Calculated properties

P-gold monobromide
functional: rev-vdW-DF2
cell parameter a: 4.177 angstrom
measured: a = 4.296, c = 12.146 Å (diffraction)

NbWS3Se (P3m1), As substituting for Se, 25% As
functional: PBE+D3(BJ)
cell parameter a: 3.263 angstrom
cell parameter along the c axis: 12.04 angstrom
⟨d⟩ from the doped site to its 3 NNs: 2.563 angstrom
lattice volume change on a per-atom basis: -0.607 %

Cd2 S1 Se1 (#156)
functional: PBEsol
cell parameter a: 4.215 angstrom
cell parameter along the c axis: 6.883 angstrom

Hf1 N3 Ti1 Zr1 (#156)
functional: PBE
cell parameter a: 3.170 angstrom
cell parameter along the c axis: 7.704 angstrom